First-principles data

HSE06@PBE run on LaYO3 (P3m1), neutral O vacancy (12-fold site), 30-atom cell finished: calculated largest eigenvalue gap in the neighborhood of the Fermi level = 3.662 eV, calculated energy gap between occupied and unoccupied states = 1.705 eV
revPBE+D3(BJ) run on orthorhombic AlGa2N3 (Cmc21), Pb_Al center, 1/4 substitution finished: calculated largest eigenvalue gap in the neighborhood of the Fermi level = 1.478 eV, calculated energy gap between occupied and unoccupied states = 0.000 eV; vs experiment: AlGa2N3 (alloy, P63mc): band gap 4.09 eV (film, photoluminescence peak)
PBE0 run on NaLi3S2 (Fd-3m), neutral S interstitial, 24-atom cell finished: calculated largest eigenvalue gap in the neighborhood of the Fermi level = 2.202 eV, calculated energy gap between occupied and unoccupied states = 0.000 eV, net μ_spin per cell = 2 Bohr magnetons, largest single-site spin moment (m_max) = 0.406 Bohr magnetons
GGA-PBEsol run on stishovite (silica), neutral V_O center, biaxially strained by +1.5% in the (001) plane, cell of 24 atoms finished: calculated largest eigenvalue gap in the neighborhood of the Fermi level = 3.545 eV, calculated energy gap between occupied and unoccupied states = 3.545 eV; vs experiment: undoped SiO2 (P42/mnm): optical gap 8.75 eV (single crystal, 290 K, optical absorption threshold)
LDA run on W3MoSe8 (Pmm2), Br substituting for Se (site 2 of 4), 1 in 16 finished: calculated largest eigenvalue gap in the neighborhood of the Fermi level = 0.618 eV, calculated energy gap between occupied and unoccupied states = 0.000 eV
GFN1-xTB (tight binding) run on W3MoSe7Te (Cm) finished: calculated largest eigenvalue gap in the neighborhood of the Fermi level = 1.009 eV, calculated energy gap between occupied and unoccupied states = 1.009 eV
HSE06+D3(BJ) run on trigonal GaInP2 (P3m1), neutral V_In center (site 1 of 2), 32 atoms/cell finished: calculated largest eigenvalue gap in the neighborhood of the Fermi level = 1.444 eV, calculated energy gap between occupied and unoccupied states = 0.000 eV; vs experiment: undoped GaInP2 (phase not stated): band gap 1.8 eV
HSEsol run on orthorhombic AsFeSb (Pmn21) finished: calculated largest eigenvalue gap in the neighborhood of the Fermi level = 0.939 eV, calculated energy gap between occupied and unoccupied states = 0.939 eV
HSE03 run on monoclinic HfO8Ti3 (Pm), neutral V_O center (site 6 of 8), 24 atoms/cell finished: calculated largest eigenvalue gap in the neighborhood of the Fermi level = 3.039 eV, calculated energy gap between occupied and unoccupied states = 1.009 eV
HSE06+D3(BJ) run on BC15, 2D sheet, close dopant pair finished: calculated largest eigenvalue gap in the neighborhood of the Fermi level = 1.409 eV, calculated energy gap between occupied and unoccupied states = 1.409 eV
HSE06@PBE run on triclinic In2SSe (P1), neutral V_Se center (site 2 of 4), 32 atoms/cell finished: calculated largest eigenvalue gap in the neighborhood of the Fermi level = 0.972 eV, calculated energy gap between occupied and unoccupied states = 0.972 eV
GGA-PBE run on willemite-II silicon nitride, Al_Si center, 1/12 substitution finished: calculated largest eigenvalue gap in the neighborhood of the Fermi level = 3.931 eV, calculated energy gap between occupied and unoccupied states = 0.000 eV; vs experiment: undoped Si3N4 (amorphous): band gap 5.0 eV (298 K)